Calculated properties

Q: What does PET-OMAD-S (machine-learned potential) give for Y3PAs2 in I4/mmm?
A: The volume per atom is 23.2 Å^3/atom.

Q: What does r²SCAN give for Zr2Mn2GaGeC2 in P3m1 (2 + 2 superlattice)?
A: The total magnetic moment per atom is 0.74 Bohr magnetons per atom.

Task: estimate the r2SCAN+rVV10 result for perovskite barium stannate.
Answer: formation energy from the elements -2.56 eV per atom

Q: What does LDA give for Cs2BaSrSb2 in Pmma (2 + 2 superlattice) (remark: doubtful: it includes the strain energy of another functional's geometry)?
A: The formation energy from the elements is -0.90 eV per atom.

Q: What does PBEsol give for WIr2Pt2 in P4/m (1 + 1 superlattice)?
A: The formation energy from the elements is -0.17 eV per atom.

Task: estimate the vdW-DF2 result for GeSiC in I-4m2.
Answer: volume per atom 15.2 Å^3/atom

Q: What does r²SCAN give for a two-dimensional (2D) nanosheet of LaFI2 (bilayer, one layer rotated by 180°, I directly above F)?
A: The ionisation energy is 6.79 eV.

Q: What does HSE06 give for the vanadium cobalt silicide VCoSi2 in P4/nmm?
A: The calculated electronic band gap is 0.00 eV.

Task: estimate the r²SCAN result for Y10CP in R-3m (superlattice, 2/2 stacking).
Answer: mass per unit volume 4.334 g cm⁻³, average nearest-neighbor distance 3.102 angstrom, lattice constant a 3.680 angstrom, lattice parameter c 182.7 angstrom, average distance from P to its 6 nearest neighbors 2.706 angstrom and average distance from C to its 6 nearest neighbors 2.509 angstrom

Q: What does GFN1-xTB (tight binding) give for the zirconium molybdenum tungsten selenide Zr2MoWSe8 in Pm (superlattice, 1/1 stacking) (remark: doubtful: it relaxed to a cell whose proportions differ from the given one's by over 8%)?
A: The volume per atom is 21.4 Å^3/atom.

Q: What does mBEEF give for Cu5Al in P-62m?
A: The density of states within about 0.4 eV of the Fermi energy is 0.275 states/eV per atom.

Q: What does RPA@r2SCAN give for the cesium aluminum bismuth hydride CsAlBiH in P3m1?
A: The formation energy from the elements is -0.39 eV per atom.

Q: What does r²SCAN give for the Ta-Pt-Ni compound TaPt2Ni in I4/mmm?
A: The reflectance at 589 nm is 53.13 %, the refractive index at 589 nm is 5.172, the optical constant k at λ = 589 nm is 2.458, the refractive index at 193 nm is 1.353 and the optical constant k at λ = 193 nm is 2.261.

Task: estimate the MACE-MPA-0 (machine-learned potential) result for Ti4Ir in I4/m.
Answer: incompressibility 161 GPa

Task: estimate the MACE-MPA-0 (machine-learned potential) result for Pd6CuAuIn2 in C2 (1 + 1 superlattice).
Answer: incompressibility 131 GPa

Q: What does SG4 give for the lanthanum silver oxide LaAgO2 in P2/c?
A: The calculated electronic band gap is 1.73 eV.

Q: What does r2SCAN+SOC give for Ti6SnGeN2 in C2/m (2 + 2 superlattice) (remark: doubtful: it includes the strain energy of another functional's geometry)?
A: The formation energy from the elements is -1.17 eV per atom.

Task: estimate the PET-MAD-S 1.6 (machine-learned potential) result for the copper tin bismuth antimonide Cu4Sn2BiSb in P-6m2 (superlattice, 2/2 stacking).
Answer: volume per atom 19.5 Å^3/atom

In the lab, MnMoO4 (C2/m) shows a volume of 14.23 Å³/atom (diffraction).
Task: estimate the r²SCAN result for wolframite-type MnMoO4 in P2/c.
Answer: volume per atom 11.3 Å^3/atom

Q: What does r²SCAN give for AuCd-type NbPt?
A: The formation energy from the elements is -0.70 eV per atom.

Q: What does HSE06 give for CdCN2 (cadmium cyanamide) in R-3m?
A: The strong optical absorption onset E_onset at 10 μm⁻¹ is 5.230 eV, the reflectance at 589 nm is 11.62 %, the refractive index at 589 nm is 2.034, the optical constant k at λ = 589 nm is 0.000, the refractive index at 193 nm is 2.015 and the optical constant k at λ = 193 nm is 1.158.

Q: What does r²SCAN give for ordered Mo0.5W0.5Cr2 in F-43m (superlattice, 1/1 stacking)?
A: The volume per atom is 12.8 Å^3/atom.

Q: What does r²SCAN give for the Y-Lu compound YLu in P-3m1 (superlattice, 2/2 stacking)?
A: The formation energy from the elements is 0.01 eV per atom.

Q: What does TPSS give for the Fe-Ni-Al compound Fe2NiAl in F-43m?
A: The calculated electronic band gap is 0.00 eV.

Task: estimate the PBEsol result for the Pt-Ni compound PtNi4 in I4/m.
Answer: density of states within about 0.4 eV of the Fermi energy 1.497 states/eV per atom, spin polarisation in the vicinity of the Fermi level -53.49 % and highest spin magnetic moment among all atomic sites 0.635 Bohr magnetons

Q: What does PBEsol give for NaAgCd2In2S6 in Pm (superlattice, 1/1 stacking) (remark: doubtful: the gap is so narrow that the bands may be inverted)?
A: The CBM effective mass is 0.12 mₑ.

Task: estimate the r²SCAN result for the strontium ruthenium niobium oxide Sr2RuNbO6 in Fm-3m.
Answer: density of states within about 0.4 eV of the Fermi energy 0.253 states/eV per atom, spin polarisation in the vicinity of the Fermi level -85.60 % and highest spin magnetic moment among all atomic sites 0.800 Bohr magnetons

Task: estimate the r²SCAN result for Zn2VSe2S2 in C2 (1 + 1 superlattice).
Answer: mass per unit volume 4.231 g cm⁻³, average nearest-neighbor distance 2.295 angstrom, lattice constant a 7.627 angstrom, cell length b 10.70 angstrom, lattice parameter c 5.438 angstrom and conventional-cell β 134.4 °

Task: estimate the GW (G0W0 from r2SCAN) result for ordered Si0.5Ge0.5O2 in P222_1 (superlattice, 2/2 stacking).
Answer: calculated electronic band gap 8.13 eV

Q: What does HSE06 give for the silver gold aluminum sulfide AgAuAl2S4 in P3m1 (superlattice, 3/3 stacking) (remark: doubtful)?
A: The hole conductivity effective mass (directional harmonic mean) is 0.933 mₑ.

Q: What does LDA give for the Cs-K-Ga-Pb compound CsKGa2Pb2 in P4mm (remark: doubtful: it includes the strain energy of another functional's geometry)?
A: The formation energy from the elements is -0.18 eV per atom.

Q: What does rev-vdW-DF2 give for LaAu2Sn2 in P4/nmm (remark: doubtful)?
A: The density of states within about 0.4 eV of the Fermi energy is 0.389 states/eV per atom.